cubic CsPbBr$_3$ (space group Pm$\bar{3}$m, No. 221)
functional: LDA
volume: 39 Å³/atom
observed: volume 40.45 Å³/atom (diffraction)